Computed values

| Crystal | Symmetry | System | Theory | Volume [Å³/atom] | experiment |
|---|---|---|---|---|---|
| rhombohedral Cd4SeTe3 | No. 160 | ε_biax = +1% in the (10-10) plane | bond-order (force field) | 32.7 | - |
| tetragonal Li2NbSe2 | No. 115 | - | GGA-PBEsol | 20.5 | - |
| zinc-blende GaSb | F-43m | - | RPBE+D4 | 28.0 | - |
| rhombohedral Al2AsSb | No. 160 | - | PBEsol+D3(BJ) | 25.2 | - |
| monoclinic Hg2SSe | No. 8 | - | SevenNet-0 (machine-learned potential) | 28.9 | - |
| monoclinic Ti2SiGe | No. 12 | - | GGA-PBE | 15.4 | - |
| orthorhombic MgCd4Te5 | No. 44 | ε_biax = +1.2% in the (010) plane | MACE-MPA-0 (machine-learned potential) | 36.9 | - |
| cubic ZrPtGe | No. 216 | at 2 GPa | GGA-PBEsol | 19.0 | ZrPtGe (Pnma) at ambient pressure: volume = 16.91 Å³/atom (295 K, diffraction) |